Computed values

1. W [P6/mmm]: AM05 volume 16.0 Å³/atom [experiment: W (Im-3m): volume = 15.85 Å³/atom (298 K, diffraction)]
2. ScAuGe [P63mc], +0.5% biaxial strain in the (0001) plane: DFT-PBE energy relative to the unstrained cell 0.675 meV/atom, mean in-plane stress, positive in tension 1.198 GPa